Computed values

PBEsol predicts that KRbInCuCl6 [#216] has a V/N of 24.9 Å³ per atom.
optB88-vdW predicts that GaBAsSb [#160] has a V/N of 21.2 Å³ per atom.
PBEsol gives ZrWTi2N4 (zirconium tungsten titanium nitride) [#164] a V/N of 10.3 Å³ per atom.
PBEsol gives w-BN [P63mc] (-1% biaxial strain in the (10-10) plane) a V/N of 5.8 Å³ per atom. In experiments on unstrained BN (F-43m), the volume is 5.91 Å³/atom (diffraction).
CHGNet 0.3.0 (machine-learned potential) gives 8H-SiC (+1.5% (0001) biaxial strain) a V/N of 10.7 Å³ per atom. Experimentally, unstrained SiC (8-layer polytype, P63mc) has a volume of 10.34 Å³/atom (diffraction).
LDA gives Mg2TiSn3O10 [Cm] (+2.25% biaxial strain in the (001) plane) a V/N of 12.7 Å³ per atom.
PBE+D3(BJ) predicts that WMo2VS8 (tungsten molybdenum vanadium sulfide) [#25] (+4.5% (001) biaxial strain) has a V/N of 18.3 Å³ per atom.
PBE gives GeTiO3 [#38] a V/N of 12.6 Å³ per atom.
LDA gives intermetallic MgGa5 [#187] a V/N of 17.8 Å³ per atom.
LDA predicts that intermetallic MnFe3 [#12] (remark: doubtful) has a V/N of 9.7 Å³ per atom.
PBE+U predicts that Ag3NiO3 (silver nickel oxide) [#136] has a V/N of 12.9 Å³ per atom.
LDA gives AuGaTe2 [P3m1] (-1% biaxial strain in the (0001) plane) a V/N of 29.1 Å³ per atom.
PBE predicts that Na4BaN2 (sodium barium nitride) [#141] (at p = 2 GPa) has a V/N of 21.2 Å³ per atom.
RPBE predicts that K2OsF5Br [I4mm] has a V/N of 22.8 Å³ per atom.
rigid-ion Morse (force field) gives GeTiO4 [#187] a V/N of 22.0 Å³ per atom.
PBE predicts that YGa3O6 (yttrium gallium oxide) [#146] (-1% (0001) biaxial strain) has a V/N of 10.9 Å³ per atom.